r2SCAN gives tetragonal Pd5ZrGe [P4/mmm, #123] a modulus of elasticity in shear of 63 GPa and an E-modulus of 169 GPa.
r²SCAN+rVV10 gives monoclinic AlBi3S6 [P21/m, #11] a modulus of elasticity in shear of 15 GPa and an E-modulus of 37 GPa.
r²SCAN+U gives triclinic Ir8InCu8Sr15O48 [P1, #1] a modulus of elasticity in shear of 53 GPa and an E-modulus of 138 GPa.
r2SCAN gives Y5AsSe4 [Immm] a modulus of elasticity in shear of 42 GPa and an E-modulus of 108 GPa.
r2SCAN gives cubic SnGaPt [F-43m, #216] a modulus of elasticity in shear of 28 GPa and an E-modulus of 78 GPa.
r2SCAN gives monoclinic BaSe2S [P21, #4] a modulus of elasticity in shear of 22 GPa and an E-modulus of 55 GPa.
r2SCAN gives monoclinic Al18CdCo8Mn9 [C2/m, #12] a modulus of elasticity in shear of 76 GPa and an E-modulus of 183 GPa.
r2SCAN gives orthorhombic Zn2PtCa3 [Pnma, #62] a modulus of elasticity in shear of 17 GPa and an E-modulus of 46 GPa.
r2SCAN predicts that orthorhombic NiMoTi3 [Cmcm, #63] has a modulus of elasticity in shear of 72 GPa and an E-modulus of 187 GPa.
r²SCAN+rVV10 predicts that CuPN2 [I-42d] has a modulus of elasticity in shear of 108 GPa and an E-modulus of 280 GPa.
r2SCAN gives Zr2CdN [P63/mmc] a modulus of elasticity in shear of 76 GPa and an E-modulus of 190 GPa.
r2SCAN gives orthorhombic Pd6LaCa5 [Cmmm, #65] a modulus of elasticity in shear of 25 GPa and an E-modulus of 65 GPa.
r2SCAN predicts that hexagonal NiLi2Si [P63/mmc, #194] has a modulus of elasticity in shear of 21 GPa and an E-modulus of 56 GPa.
r2SCAN predicts that cubic InNi4Ce [F-43m, #216] has a modulus of elasticity in shear of 56 GPa and an E-modulus of 150 GPa.
r2SCAN predicts that cubic Ta3Zr3N [Fd-3m, #227] has a modulus of elasticity in shear of 56 GPa and an E-modulus of 150 GPa.
r2SCAN predicts that orthorhombic NiScGe [Pnma, #62] has a modulus of elasticity in shear of 69 GPa and an E-modulus of 177 GPa.
r2SCAN gives monoclinic FeY2Ge4 [P21, #4] a modulus of elasticity in shear of 51 GPa and an E-modulus of 128 GPa.
r²SCAN+rVV10 gives monoclinic VIn31Te16S32 [Cm, #8] a modulus of elasticity in shear of 13 GPa and an E-modulus of 32 GPa.
r2SCAN gives Mo3B [Cmcm] a modulus of elasticity in shear of 118 GPa and an E-modulus of 312 GPa.
r²SCAN+rVV10 gives monoclinic Ge5Se7 [C2/m, #12] a modulus of elasticity in shear of 18 GPa and an E-modulus of 44 GPa.
r²SCAN+U gives MgFeCrO4 [Imma] a modulus of elasticity in shear of 75 GPa and an E-modulus of 198 GPa.
r2SCAN predicts that tetragonal In5RhGd [P4/mmm, #123] has a modulus of elasticity in shear of 41 GPa and an E-modulus of 105 GPa.
r²SCAN+rVV10 gives monoclinic ZnC4H2O4·2H2O [Cc, #9] a modulus of elasticity in shear of 14 GPa and an E-modulus of 36 GPa.
r²SCAN+rVV10 predicts that In4GeSb2Te [I-42m] has a modulus of elasticity in shear of 21 GPa and an E-modulus of 56 GPa.
r2SCAN gives cubic PtHfSi [F-43m, #216] a modulus of elasticity in shear of 73 GPa and an E-modulus of 192 GPa.
r²SCAN+rVV10 gives NaSbI4 [P2/c] a modulus of elasticity in shear of 6 GPa and an E-modulus of 16 GPa.
r2SCAN gives rhombohedral PZO [R3m, #160] a modulus of elasticity in shear of 57 GPa and an E-modulus of 150 GPa.
r²SCAN+rVV10 gives NdZrSb [I4/mmm] a modulus of elasticity in shear of 41 GPa and an E-modulus of 105 GPa.
r2SCAN predicts that Heusler AlPd2Sc [Fm-3m, #225] has a modulus of elasticity in shear of 45 GPa and an E-modulus of 121 GPa.
LDA gives AlB2-type tantalum diboride a modulus of elasticity in shear of 221 GPa and an E-modulus of 544 GPa. In experiments on TaB2 (P6/mmm), the shear modulus is 228 GPa (powder) and the Young's modulus is 478 GPa (ceramic, 298 K, extrapolated to zero porosity).
r²SCAN+rVV10 gives trigonal Mg3O5H4 [P-3m1, #164] a modulus of elasticity in shear of 45 GPa and an E-modulus of 109 GPa.
r2SCAN gives Ra4ZrRu3O12 [R-3m] a modulus of elasticity in shear of 61 GPa and an E-modulus of 159 GPa.